Within DFT (r2SCAN), Y₂CdCu (P4/mmm) is found to have a volume per atom of 23.6 Å³ per atom.
RbCa2TaO5 (Immm) was studied in r2SCAN+D3(BJ)-ATM, where its volume per atom equals 14.5 Å³ per atom.
2-MnP4 (P-1) was studied in hybrid DFT (HSE06), where its volume per atom equals 14.3 Å³ per atom. Measurements on it find a volume of 14.61 Å³/atom (diffraction).
La₂Zn₃NiAl₂ (P3m1) was studied in DFT-PBEsol, where its volume per atom equals 20.0 Å³ per atom.
Within GFN1-xTB (tight binding), SnGe (P-3m1) (+0.8% biaxial strain in the (0001) plane) is found to have a volume per atom of 28.8 Å³ per atom.
Pb2ZnO2Br2 (C2/m) was studied in r2SCAN+rVV10, where its volume per atom equals 21.2 Å³ per atom.
Ti₃TaIn₂ (P4/mmm) (under 10 GPa) was studied in DFT-PBEsol, where its volume per atom equals 16.8 Å³ per atom.
Al₃Se₂S₂ (C2/m) was studied in DFT-PBEsol, where its volume per atom equals 18.7 Å³ per atom.
Within r2SCAN+D3(BJ), hexagonal close-packed Mg (uniaxially strained by -3.6% along [11-20]) is found to have a volume per atom of 21.5 Å³ per atom. Measurements on unstrained Mg (P63/mmc) find a volume of 23.79 Å³/atom (diffraction).
Within vdW-DF-cx, SrLaPt₂P₂ (P-3m1) is found to have a volume per atom of 21.3 Å³ per atom.
TePBr (P3m1) was studied in rev-vdW-DF2, where its volume per atom equals 26.5 Å³ per atom.
Li₄HfS₄ (I-42m) was studied in HSE12s, where its volume per atom equals 21.8 Å³ per atom.